Calculated properties

ZrIrNiSn [R3m], -1.2% uniaxial strain along [11-20] by TASK => computed electronic band gap 0.0 eV
trigonal BiAlKH [P3m1, no. 156] by DFT (PBEsol) => formation enthalpy -0.3 eV/atom
cubic GaNiPdHf [F-43m, no. 216], using the TiPdNiGa cell parameters by WC => average DOS within approximately ±0.2 eV of the Fermi level 0.610 states/eV per atom, average Fermi velocity 3.951 10⁵ m/s, largest atomic spin magnetic moment 0.000 μB
Hf3Nb4N7 [C2/m] by vdW-DF-C09 => cell volume per atom 11 Å³/atom
SrLi2Se2 [C2/c] by r2SCAN meta-GGA (remark: doubtful: it includes the strain energy of another functional's geometry) => formation enthalpy -1.7 eV/atom
monoclinic Pb8AgCuAu2Ni4 [C2/m, no. 12] by DFT (PBEsol) => cell volume per atom 21 Å³/atom
monoclinic Ba6SSe3Te2 [C2/m, no. 12], biaxial ε∥ = -1.6%, (100) plane by HSE06 hybrid DFT => computed Eg (direct) 2.492 eV, energy difference ΔE with respect to the unstrained lattice 6.078 meV/atom, average of the two in-plane principal stresses (tension taken as positive) -1.601 GPa
BP [P63/mmc], +1.5% biaxial strain in the (0001) plane, other dimensions held by B1WC => computed Eg (direct) 1.516 eV; vs observed: BP (F-43m): smallest direct gap = 4.25 eV (film, photo- and electroreflectance)